{"formula": "TaTe2 (tantalum ditelluride)", "sg": "P63/mmc, No. 194", "xc": "PBE+D3(BJ)", "volume [Å³/atom]": 25.8, "experiment": "TaTe2 (C2/m): volume = 26.32 Å³/atom (diffraction)"}